Task: estimate the SevenNet-0+D3(BJ) (machine-learned potential) result for In3GaTe2Se2 (P3m1) (-0.5% uniaxial strain along [1-100]).
Answer: strain energy 0.090 meV atom⁻¹ and uniaxial stress σ (positive in tension) -0.187 GPa

Q: What does LDA give for monoclinic AgGaSSe (Pm, No. 6) (under biaxial strain of -2.25% in the (010) plane)?
A: The computed band gap is 0.00 eV.
When AgGaSSe (alloy, I-42d) is measured, the band gap is 2.33 eV (nanostructure, UV-vis absorption edge extrapolation).

Q: What does MACE-MPA-0 (machine-learned potential) give for orthorhombic TaWN<sub>2</sub> (Pmm2, No. 25) (under biaxial strain of -0.5% in the (010) plane)?
A: The lowest zone-center optical phonon frequency (negative if imaginary) is 120.8 cm^-1.

Q: What does GGA-PBEsol give for hexagonal Ni2In (P63/mmc) (at 6 GPa) (remark: doubtful)?
A: The near-Fermi-level density of states (DOS, window half-width ≈ 0.2 eV) is 0.627 states/eV per atom.

Q: What does GGA-PBE give for rhombohedral Sc<sub>2</sub>SnHfO<sub>6</sub> (R-3, No. 148) (P = 3 GPa)?
A: The hole conductivity effective mass (directional harmonic mean) is 1.700 m₀.

Q: What does GGA-PBEsol give for Ge2Si (P3m1) (+4.5% biaxial strain in the (0001) plane)?
A: The strain energy is 45.33 meV atom⁻¹ and the average in-plane stress (tensile positive) is 6.725 GPa.

Q: What does MS2 give for cubic GaAlO<sub>3</sub> (Pm-3m, No. 221)?
A: The near-Fermi-level density of states (DOS, window half-width ≈ 0.2 eV) is 0.395 states/eV per atom.

Task: estimate the SevenNet-l3i5+D3(BJ) (machine-learned potential) result for rhombohedral LiHSbNbO<sub>6</sub> (R3, No. 146).
Answer: lowest zone-center optical phonon frequency (negative if imaginary) -1364 cm^-1